Simulation summary

alpha-boron oxide (P3121, #152), uniaxial strain ∥ [0001]: -1.5% by r2SCAN → unit cell dimension a 4.350 Å, unit-cell edge length c 8.230 Å, calculated density 2.571 g/cm^3, average nearest-neighbor distance 1.368 Å, minimum distance from B to its nearest neighbors 1.366 Å, maximum first-shell bond length around boron 1.374 Å [measured: unstrained B2O3 (B2O3-I (hexagonal), P3121): density = 2.56 g/cm³; unstrained B2O3 (P3121): a = 4.336, c = 8.34 Å]
C5H4Br2OS2 (C2/c, #15), at 3 GPa by r2SCAN+D3(BJ) → unit cell dimension a 14.30 Å, unit-cell edge length b 7.667 Å, unit-cell edge length c 6.781 Å, calculated density 2.817 g/cm^3, average nearest-neighbor distance 1.361 Å, minimum distance from S to its nearest neighbors 1.728 Å [measured: C5H4Br2OS2 (C2/c): a = 14.903, b = 7.88, c = 7.401 Å (single crystal, 100 K, single-crystal diffraction, on the paper's own axes)]
La2TaNbO8 (C2), -1.6% biaxial strain in the (100) plane by r2SCAN → strain-induced change in total energy 4.679 meV per atom, mean in-plane stress σ_∥ (positive = tensile) -3.276 GPa
Bi2Te3-type In2Te3 (R-3m) by LDA (remark: doubtful: it includes the strain energy of another functional's geometry) → energy relative to the F-43m phase -38.21 meV per atom
AlGa3Sn4O14 (P1, #1) by SevenNet-0 (machine-learned potential) → shear modulus (VRH average) 36.79 GPa, Hill-averaged Young's modulus 97.57 GPa, Poisson's ratio (Hill) 0.326, v_L (polycrystal) 5.319 km s⁻¹, S-wave velocity of the polycrystalline material 2.701 km s⁻¹, θ_D from the mean sound velocity 374.0 K
Sc3CoPt2 (P4/mmm, #123), +1.5% biaxial strain in (001), no Poisson relaxation by LDA (remark: doubtful) → spin polarization around the Fermi energy -5.31 %, largest single-site spin moment (m_max) 0.285 μB
Hf2VPb (P4/mmm, #123) by HSE06 → N(E) within ~0.2 eV of E_F 0.449 states/eV per atom, ⟨v_F⟩ 5.571 10⁵ m/s
beta-SnS (Cmcm), +1% biaxial strain in the (001) plane by r2SCAN → average volume per atom 25.0 Å³ per atom [measured: unstrained SnS (Pnma): volume = 24.31 Å³/atom (diffraction)]
Tl2LiAgBr2Cl2 (Pmm2, #25) by r2SCAN → absorption edge at α = 10 μm⁻¹ 3.581 eV, reflectivity R(λ = 589 nm) 14.37 %, refractive index n (λ = 589 nm) 2.221, optical constant k at λ = 589 nm 0.000, refractive index n (λ = 193 nm) 1.885, optical constant k at λ = 193 nm 1.412
Rh4As4Te3Se (R3, #146) by r2SCAN → formation energy from the elements -0.57 eV atom⁻¹
CdZn2HgSe3Te (Cm, #8), Cm ordering, 67% unlike pairs by vdW-DF-C09 → calculated bandgap energy 0.26 eV
NiSeO3 (Pnma) by PBEsol+U (remark: not the ground state) → net spin moment 0.40 Bohr magnetons per atom
CoAl2 (Fm-3m, #225) by PBEsol (remark: without LO-TO splitting) → ω_max(Γ) 331 1/cm
zinc sulfide (P3m1, #156) by r2SCAN → unit cell dimension a 3.808 Å, unit-cell edge length c 24.94 Å, calculated density 4.133 g/cm^3, average nearest-neighbor distance 2.333 Å [measured: ZnS (wurtzite, P63mc): density = 4.03 g/cm³]
C5H4N2O3S2 (P-1, #2), at 2 GPa by rev-vdW-DF2 → calculated bandgap energy 2.01 eV
Zr2CrMnCo2 (Cmcm, #63), (100) plane strained biaxially by +3% by HSEsol → calculated bandgap energy 0.00 eV